First-principles data

At the HSE06 level, AuFeZr2 (Pmc21, #26) shows a density of states within about 0.2 eV of the Fermi level of 0.631 states/eV per atom.
According to v2-sregTM, In3Sc4Se (Cmmm, #65) has a density of states within about 0.2 eV of the Fermi level of 0.663 states/eV per atom.
According to PBEsol, CoIrOs4Si2 (P-4m2, #115) has a density of states within about 0.2 eV of the Fermi level of 0.638 states/eV per atom, a shear modulus (Hill average) of 115.6 GPa, a Young's modulus (Hill average) of 311.6 GPa, an elastic constant C11 of 431.9 GPa, an elastic constant C12 of 321.4 GPa and an elastic constant C13 of 270.0 GPa.
At the AM05 level, Nb2ZrSi3Ge3 (C2, #5) shows a density of states within about 0.2 eV of the Fermi level of 0.240 states/eV per atom.
According to PBEsol, Al4Co3Ru (P4/mmm, #123) has a density of states within about 0.2 eV of the Fermi level of 0.393 states/eV per atom, a shear modulus (Hill average) of 125.7 GPa, a Young's modulus (Hill average) of 311.5 GPa, an elastic constant C11 of 331.7 GPa, an elastic constant C12 of 129.1 GPa and an elastic constant C13 of 129.9 GPa.
According to r2SCAN, Sc4SbTe3S (Cm) has a density of states within about 0.2 eV of the Fermi level of 0.298 states/eV per atom.
According to SOGGA, Re4V3Si (Pmmm, #47) has a density of states within about 0.2 eV of the Fermi level of 0.531 states/eV per atom.
At the rVV10 level, ε-Ti2N (P42/mnm, #136) shows a density of states within about 0.2 eV of the Fermi level of 0.498 states/eV per atom.
At the r2SCAN level, Sn2RuNiSr (P4/nmm, #129) shows a density of states within about 0.2 eV of the Fermi level of 0.606 states/eV per atom.
At the HISS level, Ni7Ge (P-6m2, #187) (+2.4% biaxial strain in the (0001) plane) (remark: doubtful: the cell isn't fully relaxed) shows a density of states within about 0.2 eV of the Fermi level of 0.222 states/eV per atom, a spin polarisation near the Fermi level of -6.19 %, a largest spin moment on one atom of 0.852 μB, an energy relative to the unstrained cell of -70.31 meV/atom and a mean in-plane stress, positive in tension of 6.389 GPa.
At the HSE06 level, Al5Cu4Co (C2/m, #12) shows a density of states within about 0.2 eV of the Fermi level of 0.246 states/eV per atom.
According to HSE06+D3(BJ), TaSe2 (Fmm2) has a density of states within about 0.2 eV of the Fermi level of 0.622 states/eV per atom and a mean Fermi velocity of 3.470 10⁵ m/s.
At the HSE06 level, BiZn3Rh4 (I4/mmm, #139) shows a density of states within about 0.2 eV of the Fermi level of 0.144 states/eV per atom.
According to PBEsol+U+SOC, Co2Sr2O5 (P4/mmm, #123) has a density of states within about 0.2 eV of the Fermi level of 0.248 states/eV per atom, a largest spin moment on one atom of 2.771 μB and a largest orbital moment on one atom, in size of 0.482 μB. In experiments on SrCoO2.5 (Ima2), the ordered moment is 3.12 μB (for Co, give or take 0.13, the larger of two, on the octahedral site, at 10 K, by neutron diffraction, on a powder).
According to PBEsol, Fe5CoNi (Cm) (-4.5% biaxial strain in the (100) plane, other dimensions held) has a density of states within about 0.2 eV of the Fermi level of 1.150 states/eV per atom, a spin polarisation near the Fermi level of -23.67 %, a largest spin moment on one atom of 2.338 μB, an energy relative to the unstrained cell of 73.04 meV/atom and a mean in-plane stress, positive in tension of -25.37 GPa.
At the MS1 level, Mn3Co4 (I4mm) shows a density of states within about 0.2 eV of the Fermi level of 0.607 states/eV per atom, a spin polarisation near the Fermi level of -11.41 % and a largest spin moment on one atom of 3.776 μB.
At the LDA level, GaZn2Y3 (P-3m1, #164) (+2.4% biaxial strain in the (0001) plane) shows a density of states within about 0.2 eV of the Fermi level of 0.941 states/eV per atom.
At the HSE06 level, Gd3Se2F4 (I4/mmm) shows a density of states within about 0.2 eV of the Fermi level of 0.200 states/eV per atom, a spin polarisation near the Fermi level of 68.06 % and a largest spin moment on one atom of 7.078 μB.
At the r2SCAN level, Ba2InP2 (Cmc21) (+0.5% biaxial strain in the (001) plane) (remark: doubtful) shows a density of states within about 0.2 eV of the Fermi level of 0.282 states/eV per atom.
At the HSE12s level, AlZn4Zr5 (P4/mmm, #123) (remark: doubtful: it relaxed to a cell whose proportions differ from the given one's by over 8%) shows a density of states within about 0.2 eV of the Fermi level of 0.411 states/eV per atom.
At the LDA level, AlCu6Ni (P4/mmm, #123) shows a density of states within about 0.2 eV of the Fermi level of 0.414 states/eV per atom.
According to vdW-DF3-opt1, Al5Pt4Ir (P4/mmm, #123) has a density of states within about 0.2 eV of the Fermi level of 0.362 states/eV per atom.
According to HSE06, beta′-RuTa (+1.5% uniaxial strain along [001], other dimensions held) has a density of states within about 0.2 eV of the Fermi level of 0.628 states/eV per atom and a mean Fermi velocity of 7.369 10⁵ m/s.
According to PBEsol, ZrV2S (Cmcm) (on the lattice of ZrTi2S) has a density of states within about 0.2 eV of the Fermi level of 0.628 states/eV per atom, a shear modulus (Hill average) of 78.91 GPa, a Young's modulus (Hill average) of 192.4 GPa, a Poisson's ratio (Hill average) of 0.219, a longitudinal speed of sound in a polycrystal of 6.101 km/s and a transverse speed of sound in a polycrystal of 3.658 km/s.
At the r2SCAN level, Zn2Co2La (I4/mmm, #139) shows a density of states within about 0.2 eV of the Fermi level of 0.691 states/eV per atom, a shear modulus (Hill average) of 32.41 GPa, a Young's modulus (Hill average) of 88.05 GPa, an elastic constant C11 of 154.4 GPa, an elastic constant C12 of 55.48 GPa and an elastic constant C13 of 90.25 GPa.
According to optB88-vdW, Ru3YSi2 (P6/mmm, #191) (+1% biaxial strain in the (10-10) plane) (remark: doubtful) has a density of states within about 0.2 eV of the Fermi level of 0.950 states/eV per atom.
At the r2SCAN level, Sc5SiSeS3 (Cm, #8) (-2.4% biaxial strain in the (010) plane) shows a density of states within about 0.2 eV of the Fermi level of 0.402 states/eV per atom and a mean in-plane stress, positive in tension of -6.558 GPa.
At the r2SCAN level, Fe2Ba2OSe2Cl2 (I4/mmm, #139) shows a density of states within about 0.2 eV of the Fermi level of 0.278 states/eV per atom, a spin polarisation near the Fermi level of -97.18 %, a shear modulus (Hill average) of 20.83 GPa, a Young's modulus (Hill average) of 55.82 GPa, an elastic constant C11 of 84.08 GPa and an elastic constant C12 of 76.87 GPa.
According to r2SCAN, Pt5Mo3 (Pmm2, #25) has a density of states within about 0.2 eV of the Fermi level of 0.826 states/eV per atom.
According to r²SCAN+rVV10, SnAu3 (I4/mmm, #139) has a density of states within about 0.2 eV of the Fermi level of 0.262 states/eV per atom and a mean Fermi velocity of 9.394 10⁵ m/s.
According to rev-vdW-DF2, TiMo2Se6 (P-31m, #162) has a density of states within about 0.2 eV of the Fermi level of 0.484 states/eV per atom.
At the PBEsol+SOC level, L10 CoPt (P4/mmm) (+4.5% biaxial strain in the (001) plane) shows a density of states within about 0.2 eV of the Fermi level of 1.345 states/eV per atom, a largest spin moment on one atom of 1.864 μB and a largest orbital moment on one atom, in size of 0.092 μB. Experiment gives CoPt (P4/mmm) an ordered moment of 1.7 μB (for Co, on a powder).